Calculations on CrRu2 [C2/m] (-2.4% biaxial strain in the (001) plane) with DFT-PBEsol yield a density of states within about 0.2 eV of the Fermi level of 1.012 states/eV per atom, an energy relative to the unstrained cell of 30.89 meV/atom and a mean in-plane stress, positive in tension of -16.19 GPa.
Calculations on Fe5Ni6Ge [C2/m] with DFT (r2SCAN) yield a volume of 11 Å³ per atom.
With DFT-PBEsol, we obtain for Al2CoNb [I4/mmm] (spins ferromagnetic) a formation energy of -0.1 eV per atom.
Calculations on HfSe6TiV [Cm] (-1.5% uniaxial strain along [010]) with r2SCAN+D3(BJ) yield a longest distance from Hf to its first shell of neighbours of 2.664 Å and a mean transverse strain of 0.411 %.
Calculations on CaTiPb2O6 [P4mm] (on the lattice of BaTiPb2O6) with DFT (r2SCAN) yield a theoretical band gap of 0.6 eV.
Calculations on Cl6KLiMn [P312] with SCAN+rVV10 (remark: doubtful) yield a hole mass (harmonic mean over directions) of 5.096 m_e.
Calculations on C2N2S3 [Pnma] (on the lattice of C2N2Se3) with rVV10 (remark: doubtful) yield a hole mass (harmonic mean over directions) of 3.372 m_e.
Calculations on B2BiKO6 [R-3] with SevenNet-0 (machine-learned potential) yield a volume of 14 Å³ per atom.
With PET-OMat-S (machine-learned potential), we obtain for Ti3VTe6 [R-3] a bulk modulus of 39 GPa.
With DFT (r2SCAN), we obtain for Ga2Ir [C2/m] a volume of 15 Å³ per atom. Experiment gives Ga2Ir (Cmcm) a volume of 15.32 Å³/atom (diffraction).
Calculations on CuInSn [F-43m] (+1% uniaxial strain along [100]) with PET-MAD-S 1.6 (machine-learned potential) yield an energy relative to the unstrained cell of 0.289 meV/atom and a uniaxial stress, positive in tension of 0.471 GPa.
Calculations on Ca4Cu5Sn2Zn [Amm2] with PET-OMAD-S (machine-learned potential) yield a bulk modulus of 64 GPa.